| compound | symmetry | case | method | remark | result | measured |
|---|---|---|---|---|---|---|
| Rb2BaHfSi2O8 | P-3m1, no. 164 | - | r2SCAN | - | net magnetic moment μ 0.00 Bohr magnetons per atom | - |
| RbEu(CO3)2 | R-3 | - | PBEsol | - | f-electron excitation energy to the unoccupied bands in the Hubbard-I approximation 8.6 eV | - |
| Li2NiFe2O5 | C2/m, no. 12 | transition: Curie | r2SCAN+U fit to orders, Monte Carlo | - | Curie temperature TC by total-energy mapping 195 K | - |
| BaMnO2 | Pna21, no. 33 | - | r2SCAN+U | - | formation energy per atom -2.39 eV atom⁻¹ | - |
| FeNb2Se4 | Cm, no. 8 | - | r2SCAN | - | V/N 20.4 Å^3/atom | - |
| VRe2Al | Fm-3m, no. 225 | - | r2SCAN | - | modulus of rigidity (G) 116 GPa; elastic modulus 305 GPa | - |
| AlSnF6 | R-3, no. 148 | - | r2SCAN | - | largest local moment 0.21 Bohr magnetons; saturation magnetisation μ_0M_s 0.00 T; magnetic energy difference ΔE = E_other − EFM (lowest-energy other order) -31 meV per magnetic atom | - |
| NaBa2CmTe4 | I4/mmm | - | r2SCAN | - | largest local moment 6.86 Bohr magnetons; saturation magnetisation μ_0M_s 0.00 T; magnetic energy difference ΔE = E_other − EFM (lowest-energy other order) -4 meV per magnetic atom | - |
| Ba2MnZn2Sb2O2 | I4/mmm, no. 139 | - | r2SCAN | the magnetic order is undecided | largest local moment 4.09 Bohr magnetons; saturation magnetisation μ_0M_s 0.00 T; magnitude of the spin polarization at the Fermi level 0.0 %; magnetic energy difference ΔE = E_other − EFM (lowest-energy other order) -2.8 meV per magnetic atom | - |
| Zr2Ni6Zn | C2/m | - | r2SCAN | - | theoretical density 8.53 g/cm^3; formation energy ΔEcp relative to the most competing phases 25 meV/atom; cohesive energy per atom 4.93 eV atom⁻¹; N(EF) 0.61 per eV per atom | - |
| Lu2Co3Rh3B4 | P2/m, no. 10 | - | r2SCAN | - | theoretical density 10.43 g/cm^3; formation energy ΔEcp relative to the most competing phases 34 meV/atom; cohesive energy per atom 5.92 eV atom⁻¹; N(EF) 0.28 per eV per atom | - |
| Li4NiFe3O8 | Cm, no. 8 | - | r2SCAN | - | net magnetic moment μ 0.00 Bohr magnetons per atom | - |
| CaFeF6 | Cc, no. 9 | - | r2SCAN+U | - | theoretical density 3.16 g/cm^3 | - |
| Na2MnCl4 | Pbam, no. 55 | - | PBE | - | V/N 23.3 Å^3/atom | volume 22.66 Å³/atom (diffraction) |
| KMn4AsTe3 | Cmcm, no. 63 | - | r2SCAN+rVV10 | - | V/N 30.2 Å^3/atom | - |
| Ca3YGeSi5 | Amm2 | - | r2SCAN | - | net magnetic moment μ 0.00 Bohr magnetons per atom | - |